First-principles data

Formula; Symmetry; System; expt.; Functional; Remark; Result
InTaF6; R-3; -; -; DFT-PBEsol; without LO-TO splitting; maximum zone-center phonon frequency (no LO-TO splitting) 674 cm-1
cubic CaGa₃; Pm-3m, No. 221; -; -; DFT (LDA); -; enthalpy of formation -0.39 eV atom⁻¹
monoclinic Cu₂CdSiSSe₃; Cm, No. 8; -0.8% [100] uniaxial strain; -; TM; -; calculated band gap E_g 0.75 eV
SrMgO2; P4/nmm; -; -; AM05; doubtful: the cell is unstable against strain in DFT; "C11 -629.3 GPa; C12 908.1 GPa; C13 37.10 GPa; C33 193.9 GPa; C44 46.41 GPa"
tetragonal Li₂TlGaTe₄; I-4, No. 82; -; -; PET-OMat-S (machine-learned potential); without LO-TO splitting; maximum zone-center phonon frequency (no LO-TO splitting) 311 cm-1
Ba2SrPbS4; P2/m; -; -; DFT-HSE06; -; calculated band gap E_g 3.02 eV
rhombohedral Na₂MgHgF₆; R3, No. 146; +1% axial strain along [1-100] at fixed cross-section; -; evGW0@r²SCAN; -; calculated min. direct gap 7.130 eV
tetragonal InAl₂P₃; I-4m2, No. 119; +3% [001] uniaxial strain; -; DFT-r2SCAN; without LO-TO splitting; maximum zone-center phonon frequency (no LO-TO splitting) 442 cm-1
rhombohedral GeSb₂Se₂Te₂; R-3m, No. 166; -; -; DFT-r2SCAN; -; atomic volume 27.3 Å³/atom
trigonal HfTi₂Te₆; P-31m, No. 162; biaxially strained by -3% in the (0001) plane, cell otherwise fixed; -; MS-B86bl; -; density of states within about 0.2 eV of the Fermi energy 0.431 states/eV per atom
LiCdPTe4; I-4; -; -; PET-OMat-S (machine-learned potential); without LO-TO splitting; maximum zone-center phonon frequency (no LO-TO splitting) 340 cm-1
In2AlN3; P-3m1; +2.4% biaxial strain in the (0001) plane, other dimensions held; -; TASK; -; calculated band gap E_g 1.71 eV
tetragonal RuTaO₄; I4₁md, No. 109; -; -; SevenNet-l3i5 (machine-learned potential); -; enthalpy of formation -1.95 eV atom⁻¹
monoclinic SrTiNb₂O₈; C2/m, No. 12; constrained to the SrGeNb₂O₈ lattice; -; HSE12s; without LO-TO splitting; maximum zone-center phonon frequency (no LO-TO splitting) 970 cm-1
tetragonal Ti₃Ru₂Zn; P4/mmm, No. 123; -; -; N12; -; enthalpy of formation -0.53 eV atom⁻¹
tetragonal MgInBr₂Cl; P4/mmm, No. 123; -; -; DFT-HSE06; -; enthalpy of formation -1.35 eV atom⁻¹
MgCdSnSeS2; Cm; -; -; PET-OMat-S (machine-learned potential); -; "S-wave velocity of the polycrystalline material 2.300 km s⁻¹; Debye temperature Θ_D from the average sound velocity 271.5 K"
orthorhombic MgCd₂Se₃; Cmc2₁, No. 36; ε_biax = +1% in the (001) plane; -; PET-OMAD-S (machine-learned potential); -; atomic volume 27.8 Å³/atom
Ge3BiGaTe6; R3m; -; -; rVV10; -; minimum optical phonon frequency ω_min at the Γ point (imaginary modes negative) 11.64 cm-1
ζ′-Au₅Sn; -; P = 15 GPa; -; DFT-HSE06; -; density of states within about 0.2 eV of the Fermi energy 0.190 states/eV per atom
CaInO2Br; C2/m; -; -; DFT-HSE06; -; calculated min. direct gap 4.120 eV
monoclinic Ta₆O; C2/m, No. 12; -; -; DFT-PBEsol; -; atomic volume 16.0 Å³/atom
MgZn3S2Te2; Pm; -; -; PET-OMAD-S (machine-learned potential); -; K_0 54 GPa
monoclinic Ba₄As₂ClBr; P2/m, No. 10; -; -; DFT-HSE06; doubtful; electron effective mass 0.47 m_0
TaPd2; Immm; -; volume = 15.36 Å³/atom (diffraction); optPBE-vdW; -; atomic volume 16.0 Å³/atom
gamma′-trinickel aluminide; -; ε_biax = +2.4% in the (110) plane; -; DFT-PBEsol; -; atomic volume 11.3 Å³/atom
Nb3CrC4; Pm-3m; -1% biaxial strain in the (001) plane; -; PET-OMat-S (machine-learned potential); -; atomic volume 10.8 Å³/atom
MgAgCl3; R-3; -; -; DFT-r2SCAN; -; ε_s 8.1
trigonal RbKZn₂As₂; P-3m1, No. 164; constrained to the RbKZn₂P₂ lattice; -; revTPSS; -; calculated band gap E_g 0.67 eV
wolframite-type zinc molybdenum oxide; -; -; ZnMoO4 (P-1): formation enthalpy = -1139.7 kJ/mol; DFT (LDA); doubtful: it includes the strain energy of another functional's geometry; enthalpy of formation -2.17 eV atom⁻¹
monoclinic Sc₂MoAl₂Ga; C2/m, No. 12; -; -; DFT-r2SCAN; -; atomic volume 17.8 Å³/atom
cubic Hf₃TiRh₄As₄; P-43m, No. 215; -; -; DFT-r2SCAN; -; calculated band gap E_g 1.01 eV